DFT results

compound, symmetry, system, functional, remark, result, expt.
Al2 Mo3 O12, P21/c, -, r²SCAN+D3, D3 may have made this false, electronic permittivity 3.14, -
In1 P2 Se6 Tl1, P-1, r2SCAN+rVV10 optimized structure, G0W0 from HSE06, -, calculated least direct gap 2.80 eV, -
CeNiC2, Amm2, -, r²SCAN+D4, in its own antiferromagnetic order, magnetic moment 0.00 μB per atom, -
Li2 Mo1 O6 Te1, P21/c, single point on the r2SCAN geometry, an optimally tuned hybrid with spin-orbit coupling, -, calculated least direct gap 5.11 eV, -
B2 O10 Pb4 S1, P21/c, -, LAK, -, lattice constant a 7.023 Å; lattice constant b 16.129 Å; lattice constant c 9.728 Å; cell angle β 110.23 degrees, -
paraelectric SbSI, Pnma, -, PBE0, -, lattice constant a 8.970 Å; lattice constant b 4.088 Å; lattice constant c 10.711 Å, "a = 8.52, b = 4.1, c = 10.13 Å (diffraction, on the paper's own axes)"
scheelite-type BaWO4, I41/a, on the r2SCAN structure, G0W0 from r²SCAN, -, calculated least direct gap 7.42 eV, -
AlB2-type CrB2, -, -, LDA, -, spin moment of Cr 0.53 μB, "ordered moment 0.5 μB (hexagonal C32 (AlB2-type), single crystal, for Cr, neutron scattering)"
tetragonal BiOCl, P4/nmm, -, r²SCAN+D3, the highest of several in any direction, LO phonon at Γ 542 cm⁻¹, -
Ti4O7, P-1, -, vdW-DF2, -, lattice constant a 5.709 Å; lattice constant b 7.048 Å; lattice constant c 7.251 Å; cell angle α 64.37 degrees; cell angle β 71.37 degrees; cell angle γ 75.32 degrees, "a = 5.593 Å (X-ray diffraction, on the paper's own axes)"
triphylite (LiFePO4), -, -, optB86b-vdW, -, volume 10.3 Å³ per atom, "volume 10.40 Å³/atom (293 K, diffraction)"
F6 K3 Y1, P21/c, -, optB86b-vdW, -, formation energy -3.48 eV per atom, -
galena (PbS), Fm-3m, -, vdW-DF2, "negative for an imaginary frequency, though too near zero to be told from a real one", TO phonon at Γ -18.9 cm⁻¹, "zone-centre TO phonon 8.1 meV (rock salt, 4 K)"
scheelite-type CaMoO4, I41/a, -, vdW-DF2, -, bulk modulus 76 GPa, bulk modulus 83 GPa
Si2 Zr1, Cmcm, -, LDA, -, elastic constant C33 306 GPa; elastic constant C44 119 GPa; elastic constant C66 121 GPa, -
cotunnite-type PbBr2, Pnma, -, r²SCANh, -, formation energy -1.08 eV per atom, formation enthalpy -277.4 kJ/mol (298 K)
normal spinel MgAl2O4, -, -, PBE+D3, "of the electrons alone, at long wavelengths", refractive index 1.75; birefringence 0.000, "refractive index 1.719 (spinel, at 589 nm, natural mineral)"
Al1 O3 Pr1, R-3c, -, B3LYP, 4f levels left out, calculated band gap 5.99 eV, -
alpha-Li3BO3, -, -, PBE+D3, -, electronic permittivity 2.66, -
chalcopyrite AgInS2, -, -, r²SCANh, -, volume 24.6 Å³ per atom, volume 24.16 Å³/atom (diffraction)
Ge1 O3 Sr1, Pm-3m, -, HSE06, -, volume 10.9 Å³ per atom, "Ge1 O3 Sr1 (C2/c): volume 15.91 Å³/atom (293 K, diffraction)"
Co1 Ga3, P42/mnm, -, rev-vdW-DF2, -, lattice constant a 6.234 Å; lattice constant c 6.448 Å, "a = 6.237, c = 6.435 Å (diffraction)"
Ba3MgNb2O9, P-3m1, -, LDA, -, static dielectric constant 35.4, static permittivity 32 (microwave measurement)
brucite Mg(OH)2, P-3m1, -, LDA, the highest polar mode's, TO phonon at Γ 3639 cm⁻¹, -